RhPb2 (I4/mcm): theory against experiment

Lattice constant a
- calculated, r2SCAN: 6.73 Å
- calculated, PBEsol: 6.675 Å
- calculated, PBE: 6.799 Å
- experiment: 6.674 Å (295 K, powder X-ray diffraction)
- experiment: 6.651 Å (CuAl2 type, X-ray diffraction)
- experiment: 6.664 Å (C16 type)
- experiment: 6.65 Å (CuAl2 type (C16))

Band gap
- calculated, RPBE: 0.00 eV
- calculated, rev-vdW-DF2: 0.00 eV
- calculated, PBEsol: 0.00 eV
- calculated, HSE06: 0.00 eV
- calculated, optB86b-vdW: 0.00 eV
- calculated, r²SCAN+rVV10: 0.00 eV
- calculated, OFR2: 0.00 eV
- calculated, revTPSS: 0.00 eV
- calculated, HISS: 0.00 eV
- calculated, WC: 0.00 eV
- calculated, PBEsol+DMFT: 0.00 eV
- calculated, PBE: 0.00 eV
- calculated, r2SCAN: 0.00 eV
- calculated, LDA: 0.00 eV
- experiment: 0 eV (C16, a metal, no gap)

Superconducting temperature
- calculated, isotropic Eliashberg theory in PBEsol: 0.8 K
- calculated, isotropic Eliashberg theory in r²SCAN: 1.2 K
- calculated, anisotropic Eliashberg theory in r²SCAN: 1.3 K
- calculated, anisotropic Eliashberg theory in PBEsol: 0.9 K
- experiment: 2.66 K (C16)

Lattice constant c
- calculated, r2SCAN: 5.882 Å
- calculated, PBE: 5.914 Å
- calculated, PBEsol: 5.816 Å
- experiment: 5.831 Å (CuAl2 type, X-ray diffraction)
- experiment: 5.865 Å (C16 type)
- experiment: 5.853 Å (CuAl2 type, X-ray diffraction)

Volume
- calculated, r²SCAN+rVV10: 21.77 Å³/atom
- calculated, r2SCAN: 22.16 Å³/atom
- calculated, HSE06: 21.79 Å³/atom
- calculated, MACE-MPA-0 (machine-learned potential): 22.86 Å³/atom
- calculated, SevenNet-l3i5 (machine-learned potential): 23.02 Å³/atom
- calculated, PET-MAD-S 1.6 (machine-learned potential): 22.34 Å³/atom
- calculated, PET-OMat-S (machine-learned potential): 22.98 Å³/atom
- calculated, optB88-vdW: 24.08 Å³/atom
- calculated, PET-OMAD-S (machine-learned potential): 21.64 Å³/atom
- calculated, PBE: 22.83 Å³/atom
- calculated, CHGNet 0.3.0 (machine-learned potential): 23.19 Å³/atom
- calculated, PBEsol: 21.61 Å³/atom
- calculated, revTPSS: 21.41 Å³/atom
- calculated, HISS: 21.51 Å³/atom
- experiment: 21.64 Å³/atom (diffraction)